Computed values

Nb7Ru [I4/mmm, #139] / PBEsol / elastic constant C33: 317.9 GPa / elastic constant C44: 54.62 GPa / Poisson's ratio νH in the Hill approximation: 0.347 / isotropic aggregate VP: 5.644 km/s / vt (polycrystal): 2.730 km/s / ΘD (elastic): 356.0 K
MnFe14Si [Cmmm, #65] / PET-OMat-S (machine-learned potential) / VRH shear modulus G: 83.13 GPa / polycrystalline Young's modulus (Hill): 210.2 GPa / Poisson's ratio νH in the Hill approximation: 0.264 / isotropic aggregate VP: 5.710 km/s / vt (polycrystal): 3.233 km/s / ΘD (elastic): 477.2 K
Ti3TaCo4Ge4 [Pmm2, #25] / LDA (remark: doubtful: it includes the strain energy of another functional's geometry) / E_form: -0.42 eV atom⁻¹
PbMgS2 [Pmmn, #59] / r2SCAN / electron band mass: 0.46 m₀
SrCaPtCuAl4 [P1] / HSE06 / calculated E_gap: 0.00 eV
ordered Ga0.2Al0.8As [I-4m2, #119], +2% axial strain along [110] at fixed cross-section / HSE06 (remark: doubtful) / electron band mass: 0.32 m₀
In2Ti2O7 [C2/m, #12] / PBEsol / E_form: -2.45 eV atom⁻¹
GeSiC [Ima2, #46], pressure: 4.5 GPa / r2SCAN+D3(BJ) / average volume per atom: 12.9 Å^3/atom
Pb2MgSnS4 [Pmm2, #25] / PBEsol / E_form: -0.70 eV atom⁻¹
CsKMgPb [Ama2, #40] / PET-OMAD-S (machine-learned potential) / ΘD (elastic): 116.7 K
CdCu2O3 [Pmmn, #59], in the SrCu2O3 lattice / r2SCAN / near-Fermi-level density of states (DOS, window half-width ≈ 0.4 eV): 0.344 states/eV per atom
RuPdNi2B2 [Fmm2, #42], -2.4% biaxial strain parallel to (010) / r2SCAN (remark: doubtful: the average over energy may be far from the value at the Fermi level itself, and can even change the other way) / near-Fermi-level density of states (DOS, window half-width ≈ 0.2 eV): 0.413 states/eV per atom
FePt6Au [I4/mmm, #139] / PBEsol / average volume per atom: 14.9 Å^3/atom
Ru3CoAgAl4 [Fmm2, #42] / HSE06 (remark: doubtful: the average over energy may be far from the value at the Fermi level itself, and can even change the other way) / near-Fermi-level density of states (DOS, window half-width ≈ 0.2 eV): 0.269 states/eV per atom
InMnAu2 [Fm-3m] / WC / E_form: -0.07 eV atom⁻¹
AgAuZnSiTe4 [I-4] / SCAN+rVV10 / average volume per atom: 28.6 Å^3/atom
Sr2AlBiO6 [I4/m, #87] / PBEsol / E_form: -2.37 eV atom⁻¹
Y2ScCu9 [R-3m, #166] / PBEsol / near-Fermi-level density of states (DOS, window half-width ≈ 0.4 eV): 0.648 states/eV per atom
Sb2SeS2, sheet / PBEsol+D3(BJ) / ionization potential: 5.28 eV
CaFeSi2 [Cmcm, #63] / BEEF-vdW / near-Fermi-level density of states (DOS, window half-width ≈ 0.2 eV): 0.722 states/eV per atom / largest local magnetic moment (spin contribution): 0.924 μ_B
CaAl2ZrO6 [P4/mmm, #123] / PBEsol / hole conductivity effective mass (directional harmonic mean): 0.778 m₀
ordered Nb2In0.5Ga0.5C [P-6m2, #187] / PBEsol / reflectivity at 589 nm: 46.65 % / refractive index n (λ = 589 nm): 3.767 / extinction coefficient κ (λ = 589 nm): 2.349 / refractive index n (λ = 193 nm): 2.091 / extinction coefficient κ (λ = 193 nm): 2.494
ScInGaCrO6 [R3, #146] / r2SCAN+rVV10 / average volume per atom: 10.8 Å^3/atom
β-PbO [Pbcm], at 3 GPa / rev-vdW-DF2 / hole conductivity effective mass (directional harmonic mean): 1.729 m₀
MgAuSb [F-43m, #216], +2% biaxial strain parallel to (001) / r2SCAN / near-Fermi-level density of states (DOS, window half-width ≈ 0.2 eV): 0.137 states/eV per atom / energy relative to the unstrained structure: 4.844 meV per atom / mean biaxial stress (tension positive): 1.657 GPa
Ti4PtAl5 [P4/mmm, #123] / PBEsol / near-Fermi-level density of states (DOS, window half-width ≈ 0.2 eV): 0.734 states/eV per atom
Fe6Co [R-3m], at 4.5 GPa / PBEsol / calculated E_gap: 0.00 eV
ScCu2Al3 [P6/mmm, #191] / PET-OMat-S (machine-learned potential) / bulk elastic modulus: 98 GPa
TeO2 [Ima2, #46] / HSE06 / calculated direct gap Eg,dir: 4.121 eV; vs expt.: TeO2 (alpha-TeO2 (paratellurite), P41212): smallest direct gap 3.79 eV (powder, diffuse reflectance spectroscopy)
Y2Al3 [Cmcm] / PBEsol / E_form: -0.48 eV atom⁻¹
Ga2Al3P5 [R3m] / r2SCAN / average volume per atom: 20.4 Å^3/atom
Sc3GeN [Pm-3m, #221], pressure: 6 GPa / HSE12 / average volume per atom: 15.6 Å^3/atom